First-principles data

NbTaZnSb3 (I212121) by PBEsol → mean atomic volume 19.7 Å3/atom
FeRuGa (Cm) by PBEsol (remark: not the ground state) → mean atomic volume 12.6 Å3/atom
ReSnTeS2Se (Cm) by PET-OMAD-S (machine-learned potential) → mean atomic volume 23.6 Å3/atom
Hg2Cd5Te7 (R3m) by HSE06 → mean atomic volume 35.3 Å3/atom
Ge4P5N3 (R3) by OFR2 → mean atomic volume 14.0 Å3/atom
PtFe3Mn (I4mm) by PET-OMat-S (machine-learned potential) → mean atomic volume 12.9 Å3/atom
In2Ga3Al2P7 (R3m) by GFN1-xTB (tight binding) → mean atomic volume 23.0 Å3/atom
Mg5Ca2Si3 (P4mm) by PET-MAD-S 1.6 (machine-learned potential) → mean atomic volume 22.7 Å3/atom
Al2In3N4As (Imm2), (001)-plane biaxial strain: +0.8% by GAM → mean atomic volume 16.3 Å3/atom
BaSrHfS4 (Cmmm) by r2SCAN → mean atomic volume 26.7 Å3/atom
A15 AuTa3 (Pm-3n), ε_[110] = +2.4%, uniaxial by PBEsol → mean atomic volume 17.5 Å3/atom; vs expt.: unstrained AuTa3 (Pm-3n): volume = 17.78 Å³/atom (diffraction)
Pt3Ti (Pmmn) by PBEsol → mean atomic volume 14.9 Å3/atom; vs expt.: Pt3Ti (P-3m1): volume = 14.61 Å³/atom (diffraction)
HgCd3S3Te (P3m1), external pressure of 4 GPa by PET-OMat-S+D3(BJ) (machine-learned potential) → mean atomic volume 25.8 Å3/atom
ST12 Si by HSE06 → mean atomic volume 18.0 Å3/atom; vs expt.: Si (Fd-3m): volume = 20.02 Å³/atom (298 K, diffraction)
V2Ti2C3N (R-3m) by PET-MAD-S 1.6 (machine-learned potential) → mean atomic volume 9.4 Å3/atom
rhombohedral graphite (C) (R-3m), ε_[11-20] = -1.5%, uniaxial by vdW-DF2 → mean atomic volume 9.2 Å3/atom; vs expt.: unstrained C (R-3m): volume = 8.74 Å³/atom (diffraction)